| Crystal | Symmetry | Case | experiment | Method | Remark | Highest zone-center phonon [cm⁻¹] |
|---|---|---|---|---|---|---|
| monoclinic Al4PAs2Sb | Cm, #8 | - | - | PET-OMat-S (machine-learned potential) | without LO-TO splitting | 403 |
| rhombohedral AsSbSe2Te | R3m, #160 | - | - | PBE+D3(BJ) | without LO-TO splitting | 208 |
| RuTe2 | Pa-3 | +2% biaxial strain in the (001) plane | unstrained RuTe2 (Pa-3): highest zone-centre phonon 247 cm⁻¹ (single crystal, 80 K, far-infrared reflectance peak) | PET-OMat-S (machine-learned potential) | without LO-TO splitting | 213 |
| NiAs-type NbS | P6_3/mmc, #194 | +1% (0001) biaxial strain | - | PBEsol | without LO-TO splitting | 394 |
| Sc2Ge2Se5 | P-3m1 | - | - | LDA | without LO-TO splitting | 287 |
| cubic ZrPtGe | F-43m, #216 | - | - | PBEsol | without LO-TO splitting | 213 |
| monoclinic Mg2Bi2O7 | C2/m, #12 | - | - | SevenNet-0 (machine-learned potential) | without LO-TO splitting | 718 |
| orthorhombic LiInOTe | Pmm2, #25 | -2.25% equibiaxial strain in (001), other strain components zero | - | r2SCAN | doubtful: it relaxed to a cell whose proportions differ from the given one's by over 8%; without LO-TO splitting | 467 |
| WO3 | Pm-3m | +0.5% biaxial strain in the (001) plane | - | PBEsol | without LO-TO splitting | 561 |
| CdI2-type PtSe2 | - | +2.4% (0001) biaxial strain | - | vdW-DF-C09 | without LO-TO splitting | 209 |
| B1 InN | - | - | InN (F-43m): highest zone-centre phonon 457 cm⁻¹ (film, Raman scattering) | LDA | without LO-TO splitting | 287 |
| monoclinic Sn5Si2C3 | Cm, #8 | - | - | PET-MAD-S 1.6 (machine-learned potential) | doubtful: it relaxed to a cell whose proportions differ from the given one's by over 8%; without LO-TO splitting | 1133 |
| tetragonal Li3PS4 | I-42m, #121 | uniaxial strain ε = +2% along [110] | - | PET-OMat-S (machine-learned potential) | without LO-TO splitting | 513 |
| CuPt-ordered Ga0.5Al0.5As | R3m, #160 | P = 0.5 GPa | - | PBEsol | without LO-TO splitting | 361 |
| HgZnSeTe | R3m | - | - | PBE | without LO-TO splitting | 204 |
| NaCl-type InAs | - | +0.8% (111) biaxial strain | unstrained InAs (F-43m): highest zone-centre phonon 214.8 cm⁻¹ | r2SCAN | without LO-TO splitting | 111 |
| 4H-SiC | P63mc | +2% uniaxial strain along [11-20], other dimensions held | unstrained SiC (3-layer polytype, F-43m): highest zone-centre phonon 795 cm⁻¹ (Raman) | MACE-MPA-0 (machine-learned potential) | without LO-TO splitting | 866 |
| trigonal ordered Ga0.5Al0.5Sb | P3m1, #156 | - | - | PBEsol | without LO-TO splitting | 315 |
| orthorhombic AgNaSe | Pnma, #62 | - | - | PET-OMat-S (machine-learned potential) | without LO-TO splitting | 174 |
| orthorhombic CuGaAsCl | I2_12_12_1, #24 | - | - | PBE | without LO-TO splitting | 291 |
| AgIn | C2/m | +3% biaxial strain in the (001) plane | - | LDA | without LO-TO splitting | 169 |
| trigonal InGaAlAs3 | P3m1, #156 | - | - | PET-OMat-S (machine-learned potential) | without LO-TO splitting | 345 |
| Li2ZnNbO4 | P-6m2 | - | - | PET-OMat-S (machine-learned potential) | without LO-TO splitting | 723 |
| tetragonal Tl2LiBiCl6 | P4/mmm, #123 | - | - | PBE | without LO-TO splitting | 248 |
| hexagonal LiBaBi | P-6m2, #187 | - | - | PBE | without LO-TO splitting | 316 |
| w-BN | - | +0.8% (11-20) biaxial strain | unstrained BN (hexagonal layered (h-BN), P63/mmc): highest zone-centre phonon 1365 cm⁻¹ (powder, Raman spectroscopy) | PBEsol | without LO-TO splitting | 1106 |
| t-ZrO2 | - | - | highest zone-centre phonon 648 cm⁻¹ (tetragonal, powder, Raman spectroscopy) | optB88-vdW | without LO-TO splitting | 632 |
| hexagonal NbP | P-6m2, #187 | constrained to the WP lattice | unstrained NbP (I41md): highest zone-centre phonon 391 cm⁻¹ (single crystal, Raman at room temperature) | PBEsol | without LO-TO splitting | 422 |
| monoclinic CoPt3Ni2 | C2/m, #12 | - | - | SevenNet-l3i5 (machine-learned potential) | without LO-TO splitting | 262 |
| trigonal MgCu5S3Se3 | P3m1, #156 | - | - | PET-MAD-S 1.6 (machine-learned potential) | without LO-TO splitting | 379 |
| WS2 | - | two-dimensional (2D) nanosheet, +3% in-plane biaxial strain | - | r2SCAN | without LO-TO splitting | 420 |
| tetragonal GeHfO2S | P4/mmm, #123 | - | - | SevenNet-0 (machine-learned potential) | without LO-TO splitting | 539 |